With HSE06, we obtain for Sr2ScTaO6 (I4/m) a computed band gap of 5.05 eV.

Calculations on In₂SSeTe (Cc, No. 9) with LAK (remark: doubtful: it includes the strain energy of another functional's geometry) yield an E_f of -0.65 eV/atom.

With CAM-B3LYP+SOC, we obtain for Ga2B4As3Sb3 (P3m1) a computed Eg (direct) of 3.454 eV.

With HSE06+D3(BJ), we obtain for Br₂ClNbO (C2, No. 5) a computed band gap of 3.20 eV.

Calculations on BaCd₂F₆ (Immm, No. 71) with OFR2 (remark: doubtful) yield a directionally averaged hole effective mass (harmonic mean) of 4.598 m0.

Calculations on In₂P₂S₂SeTe₅ (P1, No. 1) with PBEsol (remark: doubtful) yield a mean electronic dielectric constant ε∞ of 12.24 and a polarization-averaged long-wavelength refractive index of 3.498.

With r²SCAN, we obtain for AsIn₆NP₄ (P3m1, No. 156) (remark: without LO-TO splitting) a highest optical phonon frequency at Γ of 502 cm-1.

Calculations on MgPd₆Y (P4/mmm, No. 123) with r²SCAN yield a crystallographic density Dx of 9.620 g/cm3, a ⟨dNN⟩ of 2.792 Å, a cell parameter a of 4.042 Å, a unit-cell edge length c of 7.943 Å and an average of the 12 shortest interatomic distances from the Y site of 2.885 Å.

Calculations on BrF₂Na (P6₃/mmc, No. 194) with HSE06 yield a computed band gap of 3.29 eV.

Measurements on unstrained Mg2Si (Fm-3m) find a highest zone-centre phonon of 266.9 cm⁻¹ (300 K, infrared-active TO mode). Calculations on magnesium silicide (Fm3̄m, No. 225) (-1.5% biaxial strain parallel to (110)) with PET-OMAD-S (machine-learned potential) (remark: without LO-TO splitting) yield a highest optical phonon frequency at Γ of 302 cm-1.

With r2SCAN+SOC, we obtain for CaLaN4 (C2) an E_f of -0.82 eV/atom.

Calculations on GaPd₂Ta (P4/mmm, No. 123) with PBEsol yield an E_f of -0.47 eV/atom.

With HSE06, we obtain for CuGeInS₄ (I4̄, No. 82) (biaxially strained by +3% in the (100) plane, cell otherwise fixed) a computed Eg (direct) of 2.173 eV.

Calculations on ordered Cd₀.₅Zn₀.₅S (I4̄2d, No. 122) with r²SCAN yield a volume per atom of 22.3 Å^3/atom.

With HSE06, we obtain for AgPdPtZn (Pmmm, No. 47) (remark: without LO-TO splitting) a highest optical phonon frequency at Γ of 211 cm-1.

Calculations on Cu2MgTiS2Se2 (Fmm2) with PET-OMat-S+D3(BJ) (machine-learned potential) yield a lowest zone-center optical phonon frequency (negative if imaginary) of 49.13 cm-1.

With LDA, we obtain for AlCuRu₂ (P4mm, No. 99) (with the lattice vectors of Ag₂CuAl) an electronic density of states near the Fermi level (within about 0.2 eV) of 0.477 states/eV per atom and a Fermi velocity averaged over the Fermi surface of 2.158 10⁵ m/s.

With r²SCAN, we obtain for LiSe₂Y (P3m1, No. 156) an E_f of -1.96 eV/atom.

Calculations on Sc3MgGa2 (P4/mmm) (on the lattice of Sc3ZnGa2) with rVV10 yield an electronic density of states near the Fermi level (within about 0.2 eV) of 0.630 states/eV per atom.

With PBEsol, we obtain for Ag₅Pd (P6̄2m, No. 189) an electronic density of states near the Fermi level (within about 0.2 eV) of 0.289 states/eV per atom.

Calculations on AlBaGa₂Zn (I4̄m2, No. 119) (-2% uniaxial strain parallel to [001]) with HSE06 yield an electronic density of states near the Fermi level (within about 0.2 eV) of 0.285 states/eV per atom, an elastic strain energy of 2.229 meV/atom and a uniaxial tensile stress (negative in compression) of -1.548 GPa.

Calculations on HfP2O6F2 (P-3m1) with rVV10 yield a lowest zone-center optical phonon frequency (negative if imaginary) of 20.20 cm-1.

Calculations on B2 InLa with PET-OMAD-S (machine-learned potential) yield a volume per atom of 29.3 Å^3/atom.

With rev-vdW-DF2, we obtain for Nb₂Pt (P4/nmm, No. 129) an electronic density of states near the Fermi level (within about 0.2 eV) of 0.821 states/eV per atom.